Calculated properties

According to PET-OMat-S (machine-learned potential), Pd₂Ni₂GeTa (P4mm, #99) has a volume of 14.7 Å³ per atom.

According to DFT-HSE06, Sn₅SSe₃Te (I4mm, #107) (+2% uniaxial strain along [001]) has a volume of 28.5 Å³ per atom.

According to DFT-PBEsol, RbNa5As2 (P3m1) has a volume of 28.2 Å³ per atom.

At the PET-OMat-S (machine-learned potential) level, Ga4AlB3As8 (Pmm2) shows a volume of 19.8 Å³ per atom.

According to DFT-r2SCAN, Hf₂MgC (Cmcm, #63) has a volume of 17.5 Å³ per atom.

According to MACE-MPA-0 (machine-learned potential), alpha-cristobalite GeO2 (P41212) (-1.6% uniaxial strain along [110]) has a volume of 16.0 Å³ per atom. In experiments on unstrained GeO2 (P42/mnm), the volume is 9.20 Å³/atom (diffraction).

At the DFT-PBEsol level, Ti₂TaCu₆ (P6/mmm, #191) (at 1.5 GPa) shows a volume of 12.9 Å³ per atom.

At the r2SCAN+D3(BJ) level, Al₄S₄TeSe (Cm, #8) shows a volume of 22.5 Å³ per atom.

At the vdW-DF-cx level, alpha′-Ag₃In (+1.2% uniaxial strain along [110]) shows a volume of 18.2 Å³ per atom. In experiments on unstrained Ag3In (Pm-3m), the volume is 17.79 Å³/atom (diffraction).

According to DFT-r2SCAN, Ta₃VCo₂ (Fmm2, #42) (+1.5% uniaxial strain along [001]) has a volume of 14.7 Å³ per atom.

At the DFT-r2SCAN level, Cd₆S₅Te (R3, #146) shows a volume of 26.9 Å³ per atom.

According to PET-OMAD-S (machine-learned potential), PbHfO₃ (lead hafnium oxide) (I4/mcm, #140) has a volume of 13.7 Å³ per atom. As measured, PbHfO3 (Pbam) has a volume of 14.12 Å³/atom (diffraction).

According to DFT-r2SCAN, Al₂SSe₂ (I4₁md, #109) (-3.6% uniaxial strain along [110]) has a volume of 27.1 Å³ per atom.

According to GAM, Pb2Cd2SnS5 (I4mm) (+0.5% biaxial strain in the (110) plane) has a volume of 26.6 Å³ per atom.

According to DFT-r2SCAN, MgTaCu₄ (F-43m, #216) has a volume of 13.6 Å³ per atom.

According to DFT-HSE06, chalcopyrite zinc tin diphosphide (I-42d, #122) (+1% biaxial strain in the (110) plane) has a volume of 23.1 Å³ per atom.

According to optB88-vdW, In2AlAs2Sb (P-3m1) has a volume of 24.4 Å³ per atom.

According to rev-vdW-DF2, HfSnPtS₆ (P3m1, #156) has a volume of 21.2 Å³ per atom.

At the DFT-PBEsol level, Bi₂TeO₆ (Aea2, #41) shows a volume of 13.5 Å³ per atom.

According to HSE12s, Sr6In2O (Fm-3m) (-0.5% uniaxial strain along [111]) has a volume of 34.1 Å³ per atom.

At the DFT-PBEsol level, Ag₂GeS₃ (Cc, #9) shows a volume of 21.5 Å³ per atom. When Ag2GeS3 (Cmc21) is measured, the volume is 22.06 Å³/atom (diffraction).

At the MACE-MPA-0 (machine-learned potential) level, Ga2AlB2As5 (Imm2) shows a volume of 19.4 Å³ per atom.

According to BEEF-vdW, Sc₈AsPBi₆ (Immm, #71) (-1% biaxial strain in the (100) plane) has a volume of 25.4 Å³ per atom.

According to SG4, Ga₃Al₃As₂Sb₄ (P3m1, #156) has a volume of 26.8 Å³ per atom.

According to PET-MAD-S 1.6 (machine-learned potential), Hf₄Co₂Cu (R-3m, #166) (+2.4% uniaxial strain along [0001]) has a volume of 17.4 Å³ per atom.

At the optB88-vdW level, TiNbGe₂Si₂ (C2, #5) shows a volume of 15.8 Å³ per atom.

According to MACE-MPA-0 (machine-learned potential), Hf₂TiO₅ (Cmc2₁, #36) has a volume of 13.4 Å³ per atom.

At the DFT-PBEsol level, Li₄UO₅ (I4/m, #87) (+0.75% biaxial strain in the (001) plane) shows a volume of 10.0 Å³ per atom.

At the PET-OMat-S (machine-learned potential) level, TaPt₆Sn (P4/mmm, #123) (-3% biaxial strain in the (001) plane) shows a volume of 16.0 Å³ per atom.

According to PET-OMat-S (machine-learned potential), SrAu2Ga2 (P4/nmm) (at 2 GPa) has a volume of 21.5 Å³ per atom.

According to DFT-r2SCAN, PtHgF₆ (R-3, #148) has a volume of 14.1 Å³ per atom.

At the PET-OMat-S (machine-learned potential) level, Ba₈Cu₃Au₃Zn₂ (Fmm2, #42) (Fmm2 order with 25% unlike pairs) shows a volume of 34.5 Å³ per atom.